Computed values

When a zinc-for-aluminum substitution (Zn_Al) (site 4 of 5) in ordered W₀.₅Mo₀.₅Al₅ [No. 149] (substituted fraction x = 1/30) is calculated with DFT-PBEsol, the lattice constant a is 4.878 Å, the unit-cell edge length c is 8.813 Å, the ⟨dNN⟩ (dopant site, 12-fold coordination) is 2.766 Å and the ΔV_atom/V_atom is -0.206 %.
When Cs substituting for Rb in vacancy-ordered double perovskite Rb2PtCl6 [Fm-3m] (1 in 8) is calculated with DFT-PBEsol, the lattice constant a is 9.925 Å, the ⟨dNN⟩ (dopant site, 12-fold coordination) is 3.556 Å and the ΔV_atom/V_atom is 1.226 %.
We ran DFT-PBE on GaLiAsI [No. 160] and found that its lattice constant a is 4.148 Å, its unit-cell edge length c is 22.48 Å, its mass per unit volume is 4.141 g/cc, its mean nearest-neighbour (NN) spacing is 2.579 Å and its minimum nearest-neighbour distance is 2.499 Å.
We ran DFT-PBEsol on a (100) film of PdNiInSb (about 7 Å thick (on the ordered crystal's own axes)) and found that its lattice constant a is 6.209 Å, its cell length b is 6.292 Å, its mean nearest-neighbour (NN) spacing is 2.542 Å and its thickness d from the bottommost to the topmost atom is 5.864 Å.
We ran DFT-PBEsol on Co₂Ta [No. 227] and found that its lattice constant a is 6.638 Å. Experimentally, it has a = 6.72 Å (MgCu2 type (C15)).
We ran DFT-r2SCAN on an arsenic-for-sulfur substitution (As_S) (site 1 of 2) in Ag₃CsS₂ [No. 12] (substituted fraction x = 1/12) and found that its lattice constant a is 16.19 Å, its cell length b is 4.304 Å, its unit-cell edge length c is 9.152 Å, its ⟨dNN⟩ (dopant site, 4-fold coordination) is 2.621 Å and its ΔV_atom/V_atom is 0.455 %.
We ran DFT-PBE on ordered In₀.₅Ga₁.₅O₃ [No. 8] and found that its lattice constant a is 12.81 Å, its cell length b is 3.177 Å and its unit-cell edge length c is 6.010 Å.
We ran DFT-PBE on an antimony-for-silicon substitution (Sb_Si) (site 1 of 3) in 6H-SiC (16.7% Sb doping) and found that its lattice constant a is 3.154 Å, its unit-cell edge length c is 17.29 Å, its ⟨dNN⟩ (dopant site, 4-fold coordination) is 2.390 Å and its ΔV_atom/V_atom is 18.24 %.
We ran PBE+D3(BJ) on Al4SeS3 [P3m1] and found that its lattice constant a is 3.588 Å and its unit-cell edge length c is 15.89 Å.
When a hafnium-for-titanium substitution (Hf_Ti) (site 2 of 3) in Al₉Nb₃Ti₄ [No. 123] (substituted fraction x = 1/8) is calculated with DFT-PBEsol, the lattice constant a is 5.623 Å, the unit-cell edge length c is 8.153 Å, the ⟨dNN⟩ (dopant site, 12-fold coordination) is 2.877 Å and the ΔV_atom/V_atom is 1.011 %.
We ran DFT-PBEsol on ordered Ge₀.₈Si₀.₂ [No. 44] and found that its lattice constant a is 3.977 Å, its cell length b is 19.86 Å, its unit-cell edge length c is 5.614 Å, its mass per unit volume is 4.771 g/cc, its mean nearest-neighbour (NN) spacing is 2.419 Å and its mean bond length at the Si site for 4-fold coordination is 2.408 Å.
We ran DFT-PBEsol on GaLiTe₂ [No. 160] and found that its lattice constant a is 4.338 Å, its unit-cell edge length c is 21.40 Å, its mass per unit volume is 4.739 g/cc, its mean nearest-neighbour (NN) spacing is 2.588 Å and its minimum nearest-neighbour distance is 2.502 Å.
When Ti₂S₂Se [No. 164] is calculated with PBE+D3(BJ), the lattice constant a is 3.631 Å, the unit-cell edge length c is 9.611 Å, the mass per unit volume is 3.614 g/cc, the mean nearest-neighbour (NN) spacing is 2.333 Å and the average interlayer spacing is 9.611 Å.
When a magnesium-for-indium substitution (Mg_In) (site 1 of 2) in ordered In₀.₈Al₀.₂As [No. 119] (12.5% Mg doping) is calculated with DFT-PBEsol, the lattice constant a is 4.205 Å, the unit-cell edge length c is 30.43 Å, the ⟨dNN⟩ (dopant site, 4-fold coordination) is 2.605 Å and the ΔV_atom/V_atom is -0.643 %.
When an aluminum-for-gallium substitution (Al_Ga) in ordered In₀.₇₅Ga₀.₂₅As [No. 160] (substituted fraction x = 1/4) is calculated with DFT-r2SCAN, the lattice constant a is 4.247 Å, the unit-cell edge length c is 41.64 Å, the ⟨dNN⟩ (dopant site, 4-fold coordination) is 2.527 Å and the ΔV_atom/V_atom is 0.089 %.
We ran DFT-PBEsol on Ti₂GeO₆ [No. 5] (remark: doubtful) and found that its lattice constant a is 9.242 Å, its unit-cell edge length c is 5.949 Å and its mean bond length at the Ge site for 4-fold coordination is 1.750 Å.
When a scandium-for-vanadium substitution (Sc_V) in VMoS₄ [No. 187] (substituted fraction x = 1/4) is calculated with PBE+D3(BJ), the lattice constant a is 3.183 Å, the unit-cell edge length c is 11.83 Å, the ⟨dNN⟩ (dopant site, 6-fold coordination) is 2.479 Å and the ΔV_atom/V_atom is 2.753 %.
We ran PBE+D3(BJ) on SbGaSe₂Te [No. 160] and found that its lattice constant a is 3.932 Å, its unit-cell edge length c is 28.17 Å, its mass per unit volume is 6.302 g/cc, its mean nearest-neighbour (NN) spacing is 2.762 Å and its average interlayer spacing is 9.389 Å.
We ran DFT-PBEsol on NiCoB [No. 46] and found that its lattice constant a is 4.159 Å, its cell length b is 4.917 Å, its unit-cell edge length c is 4.922 Å, its mass per unit volume is 8.477 g/cc, its mean nearest-neighbour (NN) spacing is 2.092 Å and its minimum nearest-neighbour distance is 2.079 Å.
When a gallium-for-silicon substitution (Ga_Si) (site 1 of 2) in Fe₃Mn₃Si₂ [No. 187] (16.7% Ga doping) is calculated with DFT-PBEsol, the lattice constant a is 4.986 Å, the unit-cell edge length c is 4.048 Å, the ⟨dNN⟩ (dopant site, 12-fold coordination) is 2.518 Å and the ΔV_atom/V_atom is 1.395 %.
When a cadmium-for-magnesium substitution (Cd_Mg) in ordered Mg₀.₂₅Zn₀.₇₅O [No. 156] (substituted fraction x = 1/4) is calculated with DFT-PBEsol, the lattice constant a is 3.269 Å, the unit-cell edge length c is 10.46 Å, the ⟨dNN⟩ (dopant site, 4-fold coordination) is 2.154 Å and the ΔV_atom/V_atom is 2.055 %.
When KCaCO3F [P-6m2] is calculated with DFT-PBE, the lattice constant a is 5.160 Å and the unit-cell edge length c is 4.503 Å. As measured, it has a = 5.097, c = 4.455 Å.
We ran PBE+D3(BJ) on Sb₂Se₃ [No. 62] and found that its lattice constant a is 11.68 Å, its cell length b is 3.987 Å, its unit-cell edge length c is 11.32 Å, its mass per unit volume is 6.052 g/cc, its mean nearest-neighbour (NN) spacing is 2.691 Å and its average interlayer spacing is 5.839 Å. In experiments on Sb2Se3 (Pnma), a = 11.68 Å (300 K, on the paper's own axes) and the density is 5.81 g/cm³ (orthorhombic).
When ordered PbHf₀.₅Ti₀.₅O₃ [No. 8] is calculated with DFT-PBE, the lattice constant a is 8.041 Å, the cell length b is 8.041 Å and the unit-cell edge length c is 4.297 Å.